Computed values

r²SCAN run on TiTa2Ge6 (space group No. 21) finished: a = 4.936 Å, lattice parameter b = 8.574 Å, unit-cell edge length c = 6.762 Å, ρ = 9.813 g/cm3, average nearest-neighbor distance ⟨dNN⟩ = 2.655 Å, mean separation ⟨d⟩ between tantalum and its 10 closest neighbors = 2.786 Å
r²SCAN run on B2PSb (space group No. 160), under biaxial strain of +1.5% in the (11-20) plane finished: calculated band gap = 0.38 eV
r2SCAN+D3(BJ)-ATM+SOC run on Ac2Lu2Te5S (space group No. 8), -2.4% biaxial strain in (010), no Poisson relaxation (remark: doubtful: the gap is so narrow that the bands may be crossed or inverted) finished: calculated minimum vertical band gap = 0.791 eV
r²SCAN run on RbPCl3F (space group P1) (remark: without LO-TO splitting) finished: top zone-centre optical mode = 782 1/cm
GGA-PBEsol run on SrAuSb (space group No. 187) finished: volume per atom = 27.4 Å3/atom; vs measured: SrAuSb (P63/mmc): volume = 27.40 Å³/atom (diffraction)
GGA-PBEsol run on Ga2BNP2 (space group No. 8) finished: Hill shear modulus = 86.12 GPa, Young's modulus (Voigt–Reuss–Hill average) = 211.9 GPa, Poisson's ratio (Hill) = 0.230, Vickers hardness (empirical model) = 13.00 GPa, longitudinal wave velocity of the polycrystalline aggregate = 7.420 km s⁻¹
rev-vdW-DF2 run on VWMo2Si8 (space group P4/mmm) finished: density of electronic states g(E) within roughly 0.4 eV on either side of the Fermi level = 0.244 states/eV per atom
HSEsol+SOC run on CdHg3O4 (space group No. 6), under biaxial strain of -1% in the (010) plane finished: calculated minimum vertical band gap = 2.078 eV
GGA-PBEsol run on CaLiZrIn (space group No. 216) finished: density of electronic states g(E) within roughly 0.2 eV on either side of the Fermi level = 0.819 states/eV per atom, average vF = 2.200 10⁵ m/s, Hill shear modulus = 32.17 GPa, Young's modulus (Voigt–Reuss–Hill average) = 80.33 GPa, elastic constant C11 = 79.35 GPa, elastic constant C12 = 40.14 GPa
GGA-PBEsol run on Au2SnSTe2 (space group No. 156) finished: ρ = 9.607 g/cm3, average nearest-neighbor distance ⟨dNN⟩ = 2.784 Å, a = 4.049 Å, unit-cell edge length c = 9.740 Å, mean bond length between the Au site and its 6 nearest neighbours = 2.809 Å
MACE-MPA-0 (machine-learned potential) run on AgCNS (space group No. 58), under biaxial strain of +0.75% in the (001) plane finished: lowest zone-center optical phonon frequency (negative if imaginary) = 18.05 1/cm
HSE06 run on Hf3NbCN2 (space group No. 107) finished: density of electronic states g(E) within roughly 0.2 eV on either side of the Fermi level = 0.295 states/eV per atom
revM06 run on KNa2POS3 (space group No. 8), under biaxial strain of +1.5% in the (001) plane finished: calculated minimum vertical band gap = 5.981 eV
r²SCAN run on LaLuZrGa2 (space group No. 119), at a pressure of 2 GPa finished: calculated band gap = 0.00 eV
r²SCAN run on In2Sc3N5 (space group No. 160) finished: lowest zone-center optical phonon frequency (negative if imaginary) = 53.84 1/cm, mean electronic dielectric constant ε∞ = 6.324, n_avg (long-wavelength limit, mean over directions) = 2.515
SevenNet-l3i5 (machine-learned potential) run on Sc3AlN4 (space group Cmmm) finished: volume per atom = 10.9 Å3/atom
optB88-vdW run on Zr4PdAu (space group P4/mmm) finished: E_f = -0.49 eV per atom
r²SCAN run on Bi2O2Te (bismuth oxytelluride) (space group No. 139), under biaxial strain of +0.8% in the (110) plane finished: volume per atom = 20.6 Å3/atom
rev-vdW-DF2 run on Sb2Se2Te (space group No. 166), -3% uniaxial deformation along [0001], cell otherwise fixed finished: average nearest-neighbor distance ⟨dNN⟩ = 2.896 Å, smallest first-neighbour distance of antimony = 2.833 Å, maximum distance from Sb to its first-shell neighbors = 3.150 Å
GGA-PBEsol run on MgZn3Te4 (space group No. 160) finished: lowest zone-center optical phonon frequency (negative if imaginary) = 29.48 1/cm
MACE-MPA-0 (machine-learned potential) run on MgCdVO4 (space group No. 8) finished: Hill shear modulus = 40.72 GPa, Young's modulus (Voigt–Reuss–Hill average) = 108.8 GPa, highest Γ-point phonon frequency of the simulation cell = 688.9 1/cm, Poisson's ratio (Hill) = 0.336, longitudinal wave velocity of the polycrystalline aggregate = 5.980 km s⁻¹, aggregate shear-wave velocity VS = 2.974 km s⁻¹
PET-OMat-S (machine-learned potential) run on NbW4TiC6 (space group No. 187) finished: Hill shear modulus = 197.7 GPa, Young's modulus (Voigt–Reuss–Hill average) = 493.2 GPa, elastic constant C11 = 591.4 GPa, elastic constant C12 = 177.7 GPa, elastic constant C13 = 151.2 GPa, elastic constant C33 = 803.6 GPa
WC run on PdPtAu2Cu2In2 (space group No. 21) (remark: doubtful: it includes the strain energy of another functional's geometry) finished: alloy formation enthalpy from the I-4m2 parent compounds PtAuCuIn and PdAuCuIn = 0.642 meV atom⁻¹
HSE06 run on SrNiF6 (space group R-3m), -4.5% biaxial strain in the (11-20) plane finished: calculated band gap = 3.81 eV
HSE06 run on BaSr3Ni4Si4 (space group No. 107) finished: density of electronic states g(E) within roughly 0.4 eV on either side of the Fermi level = 0.514 states/eV per atom
GGA-PBEsol run on AgAl7 (space group No. 225) finished: electron-phonon resistivity at 300 K = 7.3 uOhm cm
M08-HX run on Ga4Te3Se (space group No. 156), at a pressure of 6 GPa finished: calculated band gap = 2.48 eV
TPSS run on Ta4Pt3 (space group No. 191), fixed Ta4Co3 cell (remark: doubtful) finished: density of electronic states g(E) within roughly 0.2 eV on either side of the Fermi level = 0.445 states/eV per atom
r²SCAN run on Zr3Mn3Co3Si2Ge (space group Imm2) finished: mean separation ⟨d⟩ between silicon and its 8 closest neighbors = 2.563 Å
HSE06 run on SrCaAl4O8 (space group No. 6) (remark: doubtful) finished: electron effective mass m* = 0.47 m_e
GGA-PBEsol run on KRbCa2AsSb (space group P4mm) finished: bulk modulus = 21 GPa
SevenNet-0 (machine-learned potential) run on W3N2 (space group No. 166) finished: lowest zone-center optical phonon frequency (negative if imaginary) = 56.45 1/cm